How well do first-principles methods describe CsCrP2S7 (C2)?

### Volume
| source | value | notes |
|---|---|---|
| PBE | 27.52 Å³/atom | calculated |
| PBEsol | 25.1 Å³/atom | calculated |
| SevenNet-l3i5 (machine-learned potential) | 27.65 Å³/atom | calculated |
| HSE06 | 27.02 Å³/atom | calculated |
| r²SCAN | 26.14 Å³/atom | calculated |
| measured | 24.93 Å³/atom | 290 K, diffraction |